Computed values

Formula & Symmetry & System & observed & Functional & Remark & Result \\
\hline
tetragonal gadolinium scandium germanide GdScGe & No. 139 & - & - & PBEsol & - & resistivity ρ at 300 K 75 μΩ·cm \\
hexagonal gadolinium indate (GdInO$_{3}$) & No. 185 & at 600 K & - & r2SCAN & - & phonon thermal conductivity along the a axis 5.6 W/mK; lattice thermal conductivity along [010] 5.6 W/mK; lattice thermal conductivity along [001] 6.3 W/mK \\
orthorhombic barium nickel carbide BaNiC$_{2}$ & No. 38 & p-type transport & - & HSE06 with spin–orbit coupling & - & S (900 K, doping 1e+18 cm⁻³) 144 uV/K; S (900 K, doping 1e+19 cm⁻³) 432 uV/K; S (900 K, doping 1e+20 cm⁻³) 291 uV/K; S (900 K, doping 1e+21 cm⁻³) 137 uV/K \\
MgZnTe2 & Pmn21 & - & - & r2SCAN+rVV10 and r2SCAN & - & elastic constant C$_{11}$ 72.8 GPa; elastic constant C$_{12}$ 23.5 GPa; elastic constant C$_{13}$ 35.9 GPa; elastic constant C$_{22}$ 73.9 GPa; elastic constant C$_{23}$ 38.8 GPa; elastic constant C$_{33}$ 59.9 GPa \\
Ca5Se4S & Immm & - & - & r2SCAN+rVV10 & - & mean Ca on-site force constant 83 N/m; mean Se on-site force constant 91 N/m; mean S on-site force constant 81 N/m \\
triclinic Na$_{2}$Pd(SeO$_{4}$)$_{2}$ & No. 2 & - & - & HSE06 & - & clamped-ion dielectric permittivity ε(∞) 2.71; refractive index 1.65; Δn 0.235; below-gap reflectance 0.060; optical polarizability 16.8 Å³ per formula unit \\
rock-salt SnTe & Fm-3m & Sn 3d core level, reference: white tin, in space group 141 & - & r2SCAN & - & binding energy with respect to E$_{F}$ 486.00 eV; XPS chemical shift 1.10 eV; core-level shift in the initial-state approximation 0.72 eV; final-state part of the XPS binding energy shift 0.38 eV \\
β-NaCaAlF$_{6}$ & - & p-type transport & - & HSE06 with spin–orbit coupling & The holes are so heavy that they may hop rather than move in bands, which the calculation assumes & peak thermoelectric power factor per relaxation time at 300 K 2.3 ×10¹⁰ W/(m K² s); peak thermoelectric power factor per relaxation time at 600 K 2.5 ×10¹⁰ W/(m K² s); peak thermoelectric power factor per relaxation time at 900 K 2.7 ×10¹⁰ W/(m K² s) \\
monoclinic lutetium calcium oxyborate (Ca$_{4}$LuO(BO$_{3}$)$_{3}$) & No. 8 & - & - & r2SCAN & signs depend on the cell's orientation & ionic Pockels coefficient r62 -0.61 pm/V; ionic Pockels coefficient r21 -0.22 pm/V; ionic Pockels coefficient r33 0.70 pm/V; ionic Pockels coefficient r11 0.59 pm/V; ionic Pockels coefficient r42 -0.42 pm/V; ionic Pockels coefficient r31 0.48 pm/V \\
hexagonal Zr-Ir compound Zr$_{5}$Ir$_{3}$ & No. 193 & - & - & r2SCAN & - & S$_{11}$ + S$_{12}$ at 0 K 3.55 1/TPa; elastic compliance S$_{13}$ at 0 K -1.91 1/TPa; elastic compliance S$_{33}$ at 0 K 6.67 1/TPa \\
triclinic sodium orthoplumbate (Na$_{4}$PbO$_{4}$) & No. 2 & - & - & r2SCAN & - & √⟨u²⟩ per Cartesian component for Na at 298 K 0.117 angstrom; √⟨u²⟩ per Cartesian component for Pb at 298 K 0.091 angstrom; √⟨u²⟩ per Cartesian component for O at 298 K 0.113 angstrom \\
Ba3ZrIr2O9 & P63/mmc & - & - & r2SCAN & - & rms vibrational amplitude of oxygen in the c direction at 298 K 0.082 angstrom; √⟨u_⊥c²⟩ of O at 298 K 0.084 angstrom \\
half-Heusler LuPtSb & F-43m & at 600 K & - & r2SCAN & - & cubic anharmonic force as a percentage of the harmonic force at classical thermal displacements 22; four-phonon percentage of the total scattering rate of heat-carrying phonons 13; coherence contribution to lattice thermal conductivity in percent 2 \\
tetragonal vanadyl phosphate (VO(PO$_{4}$)) & No. 85 & electrons as charge carriers & - & r2SCAN with spin–orbit coupling & The electrons are so heavy that they may hop rather than move in bands, which the calculation assumes & S (600 K, doping 1e+18 cm⁻³) -820 uV/K; S (600 K, doping 1e+19 cm⁻³) -622 uV/K; S (600 K, doping 1e+20 cm⁻³) -424 uV/K; S (600 K, doping 1e+21 cm⁻³) -229 uV/K \\
gamma′-gallium selenide & No. 166 & - & GaSe (R-3m): highest zone-centre phonon = 308 cm⁻¹ (film, 75 nm, Raman) & r2SCAN+rVV10 & without LO-TO splitting & highest Γ-point phonon frequency 310 1/cm \\
monoclinic MnIn$_{2}$Se$_{2}$S$_{2}$ & No. 5 & - & - & r2SCAN+rVV10 and PBEsol+U & signs depend on the cell's orientation & piezoelectric stress coefficient e$_{34}$ 0.18 C m⁻²; piezoelectric stress coefficient e$_{36}$ 0.08 C m⁻² \\